Formula & Space group & Case & Theory & Volume [Å³/atom] & expt. \\
\hline
intermetallic Pt3Au & Cmmm, #65 & - & r²SCAN & 15.8 & - \\
intermetallic TaCoNiAl5 & Pmm2, #25 & - & optPBE-vdW & 14.3 & - \\
cesium hexafluorouranate(V) & R-3, #148 & - & revM06 & 18.1 & volume = 19.58 Å³/atom (diffraction) \\
Hg3Cd3SSe5 & P3m1 & - & PET-OMat-S (machine-learned potential) & 29.7 & - \\
LiTaO3 & R-3c & - & r2SCAN+SOC & 10.6 & LiTaO3 (R3c): volume = 10.57 Å³/atom (293 K, diffraction) \\
wolframite-type MnMoO4 & P2/c & - & r²SCAN & 11.3 & MnMoO4 (C2/m): volume = 14.23 Å³/atom (diffraction) \\
MgIr2Ga2 & P4/mbm & - & r²SCAN & 15.1 & - \\
L12 Fe3Ga & Pm-3m, #221 & -2.25% strain applied along the [111] axis & WC & 11.7 & unstrained Fe3Ga (Pm-3m): volume = 12.45 Å³/atom (diffraction) \\